First-principles data

crystal	space group	case	observed	functional	remark	result
Ca3Au2	P-3m1	-	-	DFT (r2SCAN)	-	ρ$_{0}$ × λ (∥ c) 17.66 10⁻¹⁶ Ω m²
Sc4InAl3N8	R3m	-	-	PET-MAD-S 1.6 (machine-learned potential)	-	B$_{0}$ 222 GPa
Te$_{3}$SeO$_{8}$	C2	-	-	r2SCAN+D3(BJ)-ATM	doubtful: it includes the strain energy of another functional's geometry	energy relative to the composition-weighted average of TeO$_{2}$ and SeO$_{2}$ in their P41212 forms 1.419 meV atom⁻¹
LiCa$_{2}$AlO$_{4}$	I$\bar{4}$2m	-	-	AM05	-	theoretical E$_{gap}$ 3.5 eV
Br2Cl2Cs2Pt	Pmm2	(001) plane strained biaxially by -3%	-	rev-vdW-DF2	-	cell volume per atom 38 Å3/atom
Rb$_{4}$SSe	P4/mmm	same cell size and shape as K$_{4}$SSe	-	evGW@r2SCAN	-	theoretical E$_{gap}$ 4.4 eV
Zn$_{8}$S$_{6}$SeTe	R3m	-	-	DFT-PBEsol	doubtful	lattice contribution to the c-axis thermal conductivity at 300 K 7.623 W/m-K
Cd$_{3}$Pt$_{4}$Ag	I4/mmm	-	-	PET-OMAD-S (machine-learned potential)	without LO-TO splitting	maximum zone-center phonon frequency (no LO-TO splitting) 184 cm^-1
MgGeN$_{2}$	R3m	+3% equibiaxial strain in (10$\bar{1}$0)	MgGeN2 (Pna21): band gap 4.28 eV (film, optical transmittance)	DFT (r2SCAN)	-	theoretical E$_{gap}$ 0.3 eV
Cu2GeSTe2	Imm2	-1.5% uniaxial strain along [001]	-	PET-OMat-S (machine-learned potential)	-	E$_{strained}$ − E$_{unstrained}$ 0.583 meV atom⁻¹; longitudinal stress in uniaxial tension (+) or compression (−) -0.483 GPa
Ba$_{4}$CuAuO$_{4}$Cl$_{2}$	C2/m	-	-	HISS	-	theoretical E$_{gap}$ 4.0 eV
MgTiFe$_{4}$	F$\bar{4}$3m	-	-	DFT (r2SCAN)	doubtful	a-axis lattice constant 6.888 angstrom; ρ$_{calc}$ 6.006 g/cm³; average nearest-neighbor distance ⟨d$_{NN}$⟩ 2.571 angstrom
Be$_{3}$Hg$_{2}$ZnSe$_{6}$	P3m1	-	-	MS0	-	cell volume per atom 22 Å3/atom
half-Heusler HfIrBi	F$\bar{4}$3m	-	-	DFT (LDA)	-	theoretical E$_{gap}$ 0.0 eV
BaPdZn$_{2}$	R$\bar{3}$m	+3.6% equibiaxial strain in (0001)	-	DFT (r2SCAN)	-	a-axis lattice constant 4.579 angstrom; c-axis length 16.75 angstrom; ρ$_{calc}$ 6.134 g/cm³; average nearest-neighbor distance ⟨d$_{NN}$⟩ 2.813 angstrom; minimum first-shell coordination distance d$_{min}$ of Ba 3.218 angstrom; longest Ba–X distance (X = first-shell neighbor) 3.845 angstrom
Zn2InAl3O8	R-3m	-	-	PET-OMat-S (machine-learned potential)	-	C44 70.62 GPa; Poisson's ratio ν$_{H}$ in the Hill approximation 0.285; aggregate compressional wave velocity V$_{P}$ 7.373 km/s; aggregate shear-wave velocity V$_{S}$ 4.041 km/s; elastic Debye temperature θ$_{D}$ 610.5 K